vdW-DF-cx gives a free-standing 2D crystal of monoclinic Mo3SeS5 (Cm, monoclinic) (2 monolayers) a computed smallest direct gap of 1.151 eV.
PBE+D3 predicts that monoclinic CdMg5O6 (C2/m, monoclinic) has a computed smallest direct gap of 2.988 eV.
PBE0@PBE predicts that the (110) surface of lime (CaO) (3.4-Å-thick slab) has a computed smallest direct gap of 4.428 eV. Experiment gives bulk CaO (NaCl type, Fm-3m) a smallest direct gap of 6.88 eV (single crystal, 2 K, direct gap at X point).
PBEsol predicts that a (11-20)-oriented trigonal ZrSiC2 surface (P3m1, trigonal) (8.2-Å-thick slab) (remark: doubtful: the cells may differ in a second way, such as a distortion that only some of them made, so their differences needn't come from the stated change) has a computed smallest direct gap of 0.542 eV.
PBE+D3 gives antifluorite Rb2Se (Fm-3m) a computed smallest direct gap of 2.145 eV.
HSE06@PBE gives the (100) surface of Zn3S2Se (Imm2) (9.6 Å film) a computed smallest direct gap of 3.357 eV.
PBE gives a (001)-oriented orthorhombic MgSiO3 surface (Pnma, orthorhombic) (9.7-Å-thick slab) a computed smallest direct gap of 3.394 eV. When bulk MgSiO3 (enstatite, Pbca) is measured, the band gap is 8.8 eV (300 K, normal-incidence specular reflectance).
LDA predicts that a sheet of PbO (Pmn21) (1 layer) has a computed smallest direct gap of 2.290 eV. Measurements on bulk PbO (P4/nmm) find a smallest direct gap of 2.84 eV (300 K, optical absorption).